Simulation summary

At the PET-OMat-S (machine-learned potential) level, VWAgPt [Pmmm, no. 47] (remark: without LO-TO splitting) shows a highest phonon wavenumber at q = 0 (without LO–TO splitting) of 213 1/cm.
According to HSE12, RhCu [Pm-3m, no. 221] has a B0 of 195 GPa.
At the r²SCAN level, Sc3Ti3Ru2Al4 [I4/mmm] (+2.25% shear strain between [100] and [001]) shows a DOS within ~0.4 eV of EF of 0.725 states/eV per atom, an E_strained − E_unstrained of 2.172 meV per atom and a τ_shear of 1.872 GPa.
According to GAM, BeMg3TeS3 [R3m, no. 160] has an elastic tensor component C13 of 32.02 GPa, an elastic tensor component C33 of 99.49 GPa, an elastic tensor component C44 of 22.28 GPa, a ν (Hill average) of 0.294, a polycrystalline longitudinal sound velocity of 5.632 km s⁻¹ and a vt (polycrystal) of 3.044 km s⁻¹.
At the r²SCAN+D3(BJ) level, AgAlS2 [P3m1, no. 156] (biaxial ε∥ = +1%, (10-10) plane) shows a V/N of 18.2 Å³/atom. Experiment gives unstrained AgAlS2 (P3m1) a volume of 18.14 Å³/atom (diffraction).
According to WC, 2H-SiC [P63mc] (-1.2% uniaxial strain along [1-100]) has a computed E_gap of 2.04 eV. Experiment gives unstrained SiC (2H, P63mc) a band gap of 3.33 eV (indirect).
At the PBEsol level, Na2YScS4 [P2/m] shows a static dielectric constant of 15.2.
According to DD-PBE0+SOC, Ca3SeTe2 [Immm, no. 71] has a computed smallest direct gap of 3.087 eV.
At the B3LYP level, PbCd3Se2S2 [C2, no. 5] (+3% shear deformation between [001] and [010]) shows a computed smallest direct gap of 3.056 eV.
At the r²SCAN level, Si3GeSn2 [I-4m2, no. 119] shows a directional harmonic mean hole mass ⟨1/mh*⟩⁻¹ of 0.118 m_e.
According to r²SCAN+D3(BJ), Sr2PdPtO6 [P312, no. 149] has a computed E_gap of 1.64 eV.
According to LDA, K3H3BrCl2I3 [P1] (remark: doubtful) has a directional harmonic mean hole mass ⟨1/mh*⟩⁻¹ of 1.275 m_e.
At the PBEsol level, K3SbTe3 [R3m, no. 160] (remark: doubtful) shows an average ε∞ of 6.209 and a direction-averaged n(0) of 2.492.
According to r²SCAN, SrSiF6 [R-3, no. 148] (lattice fixed to that of CaSiF6) has a wavenumber of the lowest-lying optical phonon at the Brillouin zone centre (negative if imaginary) of 106.9 1/cm, an average ε∞ of 1.950, a direction-averaged n(0) of 1.397 and a birefringence Δn (ne − no) of -0.003.
At the LAK level, Ba2AuInO4 [P4/mmm] (remark: doubtful: it includes the strain energy of another functional's geometry) shows a formation enthalpy of -2.21 eV/atom.
According to r²SCAN, Cu2SiS2Se [Imm2, no. 44] has a computed E_gap of 0.50 eV.
At the rMS-RPBEl level, CsNaH4N2 [Pm, no. 6] (remark: doubtful: it includes the strain energy of another functional's geometry) shows a formation enthalpy of -0.18 eV/atom.
At the PBEsol+U level, CrAlH6 [R-3, no. 148] shows a net spin moment of 0.38 μ_B/atom.
According to r²SCAN+D3(BJ), SnPtS2Se2 [C2/m, no. 12] (under uniaxial strain of -1.6% in the [001] direction) has a V/N of 23.1 Å³/atom.
At the mBJ level, ZnSiN2 [R-3m, no. 166] (under uniaxial strain of +2.4% in the [0001] direction) shows a directional harmonic mean hole mass ⟨1/mh*⟩⁻¹ of 0.732 m_e.
At the r²SCAN level, Ge3Si [R3m, no. 160] shows a V/N of 22.0 Å³/atom.
At the PET-OMat-S (machine-learned potential) level, KRb3Sr4Bi3As [I4mm, no. 107] shows a V/N of 46.6 Å³/atom.
At the DD-RSH-CAM level, Sr3OTe2 [P-3m1] shows a computed E_gap of 2.43 eV.
At the N12 level, SnPb3STe3 [Pmm2, no. 25] shows a formation enthalpy of -0.31 eV/atom.
At the AM05 level, Ag2ZnSiTe4 [I-4, no. 82] (lattice fixed to that of Ag2ZnTiTe4) shows a computed E_gap of 0.56 eV.
At the sX-LDA level, Lu2O2Se [P-3m1, no. 164] (lattice fixed to that of Y2O2Se) shows a computed E_gap of 2.38 eV.
At the vdW-DF2 level, GaBNP [Pmc21, no. 26] shows a V/N of 12.7 Å³/atom.
According to AM05, Ti3N4 [R-3m, no. 166] has a formation enthalpy of -1.56 eV/atom.
At the HSE06 level, Al2SiTe [I-42d, no. 122] shows a computed E_gap of 1.61 eV.
According to OFR2, MgHf2N [C2/m, no. 12] has a DOS within ~0.4 eV of EF of 0.517 states/eV per atom.
At the r²SCAN level, In2GeTe4 [C2/m, no. 12] (remark: doubtful: it includes the strain energy of another functional's geometry) shows a formation enthalpy of -0.25 eV/atom.
According to SevenNet-l3i5 (machine-learned potential), Rb2AsOF5 [I4mm, no. 107] (biaxial ε∥ = +0.5%, (110) plane) has an E_strained − E_unstrained of 0.069 meV per atom and a mean biaxial stress (tension positive) of 0.115 GPa.